Computed values

crystal; symmetry; system; experiment; functional; result
ZnCd3S3Se; Amm2; -; -; r2SCAN meta-GGA; energy of formation -0.8 eV/atom
IrAgSi2 (100); Pmn2_1; 5.4 Å thin film; -; PET-OMAD-S (machine-learned potential); surface energy 1.5 J/m2
ZnO; F-43m; -; ZnO (P63mc): volume 11.90 Å³/atom (293 K, diffraction); DFT (PBE); volume 12 Å³/atom
SnSi4C2Ge3; Cm; P substituting for Ge (site 3 of 3), 1 in 9; -; r2SCAN meta-GGA; substitution energy -0.2 eV